First-principles data

(11-20)-oriented BaSi2 surface (#191), 4.1 Å thick by DFT-PBE (remark: doubtful: it includes the strain energy of another functional's geometry) → surface energy 0.47 J/m2
Sc4AlN5 (#166), neutral Al on the Sc site (site 1 of 2), 40-atom simulation cell, with respect to the elemental phases by DFT-PBE → formation energy 2.13 eV
(0 1 0)-oriented Nb2O5 surface (#59), 19.3 Å thick by LAK → electron affinity 4.51 eV; vs observed: Nb2O5 (phase not stated): electron affinity 4.33 eV
WPtNi (Imm2), (100) surface, 6.8 Å film by DFT-PBEsol → mean distance to the nearest neighbour 2.536 Å, distance between the film's outermost nuclei 5.314 Å, shortest distance between two atoms 2.485 Å
(0 1 0)-oriented TaVO5 surface (#11), 9.4 Å thick by DFT-PBE → surface energy 0.64 J/m2
YScO3 (#2) by DFT-r2SCAN → lattice constant a 3.771 Å, lattice constant b 5.832 Å, lattice constant c 5.876 Å
InSbSeTe2 (#6) by PET-MAD-S 1.6+D3(BJ) (machine-learned potential) → elastic Debye temperature 168.4 K
CoTe2 (P-3m1), sheet, 2 layers by PBE+D2 → work function 4.81 eV
(1 0 0)-oriented CsPbBr3 surface (#140), 11.9 Å thick by DFT (LDA) → mean distance to the nearest neighbour 2.996 Å, distance between the film's outermost nuclei 10.39 Å, shortest distance between two atoms 2.769 Å
Ge2N2O (Imm2) by DFT-PBE → volume 14.3 Å³/atom; vs observed: Ge2N2O (Cmc21): volume 13.68 Å³/atom (diffraction)
Mg2ZnSi2 (P2/c), (001) surface, 6.7 Å film by DFT-r2SCAN (remark: doubtful) → density of states within about 0.2 eV of the Fermi level 0.148 states/eV per atom
(0 1 0)-oriented ZrTiC2 surface (#59), 4.6 Å thick by MACE-MPA-0 (machine-learned potential) → surface energy 2.03 J/m2
monoclinic InSe (C2/m) by PBE+D3(BJ) → mean spacing of the layers 4.211 Å
(11-20)-oriented PbGeCSi surface (#156), 3.8 Å thick by DFT-PBEsol → mean distance to the nearest neighbour 2.022 Å, distance between the film's outermost nuclei 2.961 Å, shortest distance between two atoms 1.769 Å
GeSb2Se2Te2 (#160), two-dimensional (2D) nanosheet, 1L by DFT-r2SCAN (remark: doubtful) → ionization energy 6.02 eV
NbW (#65) by DFT-PBEsol → lattice constant a 3.205 Å, lattice constant b 4.516 Å, lattice constant c 4.541 Å, density 13.98 g/cm³, mean distance to the nearest neighbour 2.769 Å, shortest distance between two atoms 2.769 Å
AuCuSn2 (#164) by DFT-PBE (remark: without LO-TO splitting) → highest zone-center phonon frequency 191 cm-1
CoAg (P-6m2), (11-20) surface, 6.7 Å film by DFT (LDA) → net magnetic moment 0.83 μB/atom
TaMoN2 (#194), neutral vacancy on the Ta sublattice, 32 atoms/cell by DFT (LDA) → density of states within about 0.4 eV of the Fermi level 0.341 states/eV per atom
GeSi3 (#156), neutral H interstitial, supercell of 48 atoms, under silicon-rich conditions by PET-OMat-S (machine-learned potential) → formation energy 1.26 eV
Mn2CoZnF8 (P2/m) by DFT-PBE → mean distance from Co to its 6 nearest neighbours 2.075 Å, mean distance from Mn to its 6 nearest neighbours 2.145 Å
(11-20)-oriented Ti2PBr surface (#187), 6.7 Å thick by DFT-PBE → work function 3.65 eV
(1 0 0)-oriented Cd2SeTe surface (#31), 4.4 Å thick by PBE0@PBE → electron affinity 2.98 eV
bcc Fe, substitutional Ru dopant, substituted fraction x = 1/32 by DFT-PBEsol → density of states within about 0.4 eV of the Fermi level 0.937 states/eV per atom, spin polarisation near the Fermi level 33.07 %, net spin moment of the cell 67.03 μB, largest spin moment on one atom 2.253 μB
Si3GeO8 (#148), Sb replacing Si, substituted fraction x = 1/6 by DFT-r2SCAN (remark: doubtful: it includes the strain energy of another functional's geometry) → substitution energy 5.80 eV
In2GaSe2S, two-dimensional (2D) nanosheet by SCAN (remark: doubtful) → ionization energy 6.19 eV
(1 1 0)-oriented AgCoAl surface (#107), 12.2 Å thick by DFT (LDA) → density of states within about 0.2 eV of the Fermi level 0.685 states/eV per atom
(1 0 0)-oriented Pb2CdAs2 surface (#36), 9.0 Å thick by DFT-PBE → surface energy 0.37 J/m2
Ti2CoNiSi2 (#31), neutral Ni on the Ti site (site 2 of 2), 24-atom simulation cell, with respect to the elemental phases by PET-OMat-S (machine-learned potential) → formation energy 1.63 eV
(0 0 1)-oriented bcc Hg surface, 7.6 Å thick by WC → electron affinity 4.64 eV
SnCdTe2 (R-3m), (11-20) surface, 4.4 Å film by DFT-PBEsol → surface energy 0.22 J/m2
(1 0 0)-oriented Co2GeSi surface (#4), 9.1 Å thick by DFT-r2SCAN (remark: doubtful: it includes the strain energy of another functional's geometry) → surface energy 1.62 J/m2